compound  space group  theory  result  experimental value
U3PN4  R-3m  r2SCAN meta-GGA  largest atomic moment 0.90 μB; magnetisation 0.29 T; size of the spin polarisation at Fermi level 100 %; lead of parallel spins over the best other order 13 meV per magnetic atom  -
Co3O2(BO3) ludwigite  -  r2SCAN+rVV10  largest atomic moment 2.50 μB; magnetisation 0.43 T; lead of parallel spins over the best other order -28 meV per magnetic atom  ordered moment 3.8 μB (for Co, the largest of four cobalt sites, at a low temperature, by neutron diffraction)
La2MnCo3  R-3m  DFT (PBE)  largest atomic moment 2.70 μB; magnetisation 0.44 T; size of the spin polarisation at Fermi level 34 %; lead of parallel spins over the best other order 3 meV per magnetic atom  -
ordered RaW0.5Mo0.5O3  R-3m  r2SCAN+U  largest atomic moment 1.71 μB; magnetisation 0.16 T; lead of parallel spins over the best other order 65 meV per magnetic atom  -
GdTeI6  P1  r2SCAN meta-GGA  largest atomic moment 7.00 μB; magnetisation 0.00 T; lead of parallel spins over the best other order -4 meV per magnetic atom  -
Ag2F3  Pnma  r2SCAN meta-GGA  largest atomic moment 0.49 μB; magnetisation 0.00 T; lead of parallel spins over the best other order -33 meV per magnetic atom  -
CrF2 (chromous fluoride)  P21/c  r2SCAN meta-GGA  largest atomic moment 3.10 μB; magnetisation 1.19 T; lead of parallel spins over the best other order 1 meV per magnetic atom  ordered moment 3.96 μB (for Cr, 4.2 K)
CsTlFe2Se4  Cm  r2SCAN+rVV10  largest atomic moment 3.28 μB; magnetisation 0.00 T  -